Computed values

| compound | symmetry | method | volume [Å³/atom] | observed |
|---|---|---|---|---|
| BaSr3Cu2As2O2 | Pm, #6 | SOGGA11 | 23.6 | - |
| Sr2Hg3Al | P-6m2, #187 | SG4 | 26.8 | - |
| Zr4ZnCdO | P-1 | HSE12s | 18.5 | - |
| Ag2SiS3 | Cmc2_1, #36 | r2SCAN meta-GGA | 21.2 | - |
| Cs2CuAuBr6 | I4/mmm, #139 | PET-OMAD-S+D3(BJ) (machine-learned potential) | 28.9 | - |
| Mg2NbPd3 | P4/mmm, #123 | PET-MAD-S 1.6 (machine-learned potential) | 15.9 | - |
| MgTe | P42/mnm | PET-OMat-S+D3(BJ) (machine-learned potential) | 34.4 | MgTe (P63mc): volume 32.42 Å³/atom (diffraction) |
| MnFe2Ni2 | R-3m | MEAM (force field) | 11.6 | - |